DFT results

hexagonal ordered SrBr1.5I0.5 [P-6m2, hexagonal] | HSE06@PBE | calculated smallest direct gap 4.184 eV
orthorhombic MgPbZr2S6 [Pmm2, orthorhombic], +1% biaxial strain parallel to (100), zero out-of-plane strain | PBEsol | calculated smallest direct gap 1.685 eV
hexagonal ordered GaTe0.5Se0.5 [P63mc, hexagonal] | GW (G₀W₀@PBE) | calculated smallest direct gap 1.142 eV [experimental value: GaTe0.5Se0.5 (alloy, monoclinic, C2/m): band gap = 1.8 eV (nanostructure, photoluminescence)]
cubic ordered KTa0.5Nb0.5O3 [Fm-3m, cubic] | PBE0@PBE | calculated smallest direct gap 4.338 eV
SnSi3 [P-4m2] | PBE0 | calculated smallest direct gap 1.799 eV
delta-Ga2O3, pressurized to 5 GPa | PBE0@PBE | calculated smallest direct gap 4.879 eV [experimental value: Ga2O3 (β, C2/m) at ambient pressure: smallest direct gap = 4.9 eV (ARPES)]
rhombohedral HfSn3S8 [R-3m, rhombohedral], +1.5% biaxial strain parallel to (0001), zero out-of-plane strain | PBE0@PBE | calculated smallest direct gap 2.303 eV
InGaO3 [R32] | GLLB-SC | calculated smallest direct gap 3.656 eV [experimental value: InGaO3 (β-Ga2O3 type, C2/m): band gap = 3.3 eV (approximate)]